Computed values

crystal  symmetry  case  theory  remark  result  measured
ZrSPo  Pnma, orthorhombic  -  r2SCAN+D3(BJ)  -  lattice parameter a 6.628 Å; b lattice parameter 3.859 Å; c-axis length 13.30 Å; density ρ 6.485 g/cm3; average nearest-neighbour interatomic distance 2.698 Å; shortest center-to-vertex distance in the Zr coordination polyhedron 2.539 Å  -
Mg₂HfZrRh₂Ga₂  Fmm2, orthorhombic  -  DFT (r2SCAN)  -  electronic DOS in a window of about ±0.4 eV centered on the Fermi energy 0.445 states/eV per atom  -
ordered Mg₀.₂₅Zn₀.₇₅Ni  P4/mmm, tetragonal  fixed MgPd₄Zn₃ cell  DFT (r2SCAN)  -  bulk elastic modulus 55 GPa  -
Mn₂Fe₂Pd₃  Imm2, orthorhombic  +4.5% shear deformation between [100] and [010]  PET-OMat-S (machine-learned potential)  -  energy difference ΔE with respect to the unstrained lattice 8.814 meV/atom; stress in shear 4.626 GPa  -
PbZnOTe  P6₃mc, hexagonal  -  DFT (PBEsol)  -  electron effective mass m* 0.30 m0  -
cubic perovskite strontium stannate  -  (111) biaxial strain, ε = +3%  hybrid DFT (HSE06)  -  electron effective mass m* 0.21 m0  -
DyCu₂Ga₂  I4/mmm, tetragonal  -  DFT (PBEsol)  -  density ρ 8.505 g/cm3; average nearest-neighbour interatomic distance 2.556 Å; lattice parameter a 4.135 Å; c-axis length 9.799 Å; ⟨d_NN⟩ (Ga site, 5-fold coordination) 2.412 Å  -
PdPt₂Si₄  R-3m, rhombohedral  -  DFT (r2SCAN)  -  calculated energy gap 0.00 eV  -
MgZnC  P-43m  -  r2SCAN0  -  strong-absorption onset (α = 10 μm⁻¹) 3.413 eV; power reflection coefficient at 589 nm 24.05 %; refractive index n (λ = 589 nm) 2.925; imaginary part of the refractive index at 589 nm 0.000; refractive index n (λ = 193 nm) 2.198; imaginary part of the refractive index at 193 nm 2.775  -
Mg₂AlSi₂  Immm, orthorhombic  under uniaxial strain of +1.6% in the [010] direction, other dimensions fixed  v2-sregTM  -  calculated energy gap 0.00 eV  -
CrNi₂Te₄  C2/m, monoclinic  -  MACE-MPA-0 (machine-learned potential)  -  formation energy per atom -0.21 eV per atom  -
In₂Ti₂O₇  C2/m, monoclinic  (001) biaxial strain, ε = +1%  SevenNet-l3i5 (machine-learned potential)  -  volume per atom 14.3 A^3/atom  -
Cu₂NiSn  P4/mmm, tetragonal  ε_[110] = -3%, uniaxial  DFT (PBEsol)  -  electronic DOS in a window of about ±0.2 eV centered on the Fermi energy 0.420 states/eV per atom; mean magnitude of the group velocity on the Fermi surface 7.300 10⁵ m/s; σ_uniaxial (tensile > 0) -6.517 GPa  -
C₄H₁₀N₂Se₄  P2₁/c, monoclinic  -  r2SCAN+D3(BJ)  -  formation energy per atom -0.05 eV per atom  -
MgZn₂O₃  P3m1, trigonal  ε_[11-20] = +2.4%, uniaxial  WC  -  calculated E_g^dir 1.135 eV  MgZn2O3 (alloy, P63mc): band gap 3.99 eV (film, optical transmission)
Ir3CuAl4  P2/m  -  hybrid DFT (HSE06)  -  electronic DOS in a window of about ±0.2 eV centered on the Fermi energy 0.261 states/eV per atom  -
Pb₃Mg₂Se₅  R-3m, rhombohedral  (11-20) biaxial strain, ε = +1%  DFT (r2SCAN)  -  volume per atom 26.1 A^3/atom  -
In3S4  Fd-3m  -  hybrid DFT (HSE06)  -  electronic DOS in a window of about ±0.4 eV centered on the Fermi energy 0.296 states/eV per atom  -
MnAu₂Sn  Fm-3m, cubic  under uniaxial strain of +1.5% in the [111] direction, other dimensions fixed  DFT (PBEsol)  -  average nearest-neighbour interatomic distance 2.859 Å; shortest center-to-vertex distance in the Mn coordination polyhedron 2.857 Å; distance from manganese to the furthest atom in its first coordination sphere 2.910 Å  -
Ta₃TiMn₈W₄  Pm-3m, cubic  -  DFT (r2SCAN)  doubtful: a missing or small moment may come from starting with too little spin, or none  formation energy per atom 0.04 eV per atom  -
Cr2Os  Fd-3m  -  PET-OMat-S (machine-learned potential)  -  longitudinal sound velocity v_l (polycrystalline) 5.785 km/s; aggregate shear-wave velocity V_S 3.031 km/s; elastic Debye temperature θ_D 436.7 K  -
Ta₂W₃Co₄  P-3m1, trigonal  -  DFT (PBEsol)  -  density ρ 15.23 g/cm3; average nearest-neighbour interatomic distance 2.552 Å; lattice parameter a 4.303 Å; c-axis length 7.813 Å; ⟨d_NN⟩ (Co site, 8-fold coordination) 2.623 Å  -
hexagonal strontium nickelate  P6₃/mmc, hexagonal  external pressure of 3 GPa  DFT (PBEsol)  -  electron effective mass m* 1.17 m0  -
C₅H₅BO₄  P2₁/c, monoclinic  +2.4% biaxial strain parallel to (001), zero out-of-plane strain  vdW-DF  -  calculated energy gap 2.61 eV  -